When Ga0.2In0.8N (alloy, P63mc) is measured, the band gap is 0.98 eV (film, 10 K, photoluminescence).
Q: What does r²SCAN give for GaIn4N5 (No. 4)?
A: The calculated band gap E_g is 0.38 eV.

Task: estimate the G0W0 with spin-orbit coupling result for Y2O2(O2) (P3121).
Answer: calculated band gap E_g 6.56 eV

Q: What does GGA-PBEsol give for B2IrMg2 (No. 127)?
A: The calculated band gap E_g is 0.00 eV.

Task: estimate the GGA-PBEsol result for Ta2Fe (I4/mcm).
Answer: calculated band gap E_g 0.00 eV

Task: estimate the DD-RSH-CAM with spin-orbit coupling result for MoO12Te3 (No. 2).
Answer: calculated band gap E_g 3.88 eV